Computed values

At the DFT (r2SCAN) level, Ir2MnTa [P4/mmm] (ferromagnetic alignment) (remark: doubtful) shows a magnetic moment of 0.75 μB per atom. According to WC, O9Pb3RuTiZr [Amm2] (biaxially strained by -1.2% in the (100) plane) has a magnetic moment of 0.13 μB per atom. According to DFT (LDA), CoNi8Pt2 [C2/m] has a magnetic moment of 0.64 μB per atom. At the optB86b-vdW level, Ni5S [P-1] (lattice fixed to that of Pd5S) (remark: doubtful: the cells may differ in a second way, such as a distortion that only some of them made, so their differences needn't come from the stated change) shows a magnetic moment of 0.19 μB per atom. At the hybrid DFT (HSE06) level, MnGa2SbO8 [Cmmm] (at 20 GPa) shows a magnetic moment of 0.17 μB per atom. At the MGGAC level, Co2HfIn2Ir2Zr [P-4m2] shows a magnetic moment of 0.25 μB per atom. At the DFT (r2SCAN) level, UCu2Si2 [P4/nmm] shows a magnetic moment of 0.47 μB per atom. Experimentally, UCu2Si2 (I4/mmm) has a net moment of 0.35 μB/atom (at 2 K, by magnetisation measurements, on a single crystal). According to DFT-PBEsol, Co2Cu3Ni3 [Pm] has a magnetic moment of 0.58 μB per atom. At the DFT-PBEsol level, GaMnPt2 [Fm-3m] shows a magnetic moment of 1.02 μB per atom. At the DFT-PBEsol level, AgMn3Ni [Cm] shows a magnetic moment of 2.22 μB per atom. According to DFT (r2SCAN), LuCu2O4 [I41/a] has a magnetic moment of 0.14 μB per atom. At the DFT (r2SCAN) level, CuFe4NiPd2 [P4/mmm] shows a magnetic moment of 1.64 μB per atom.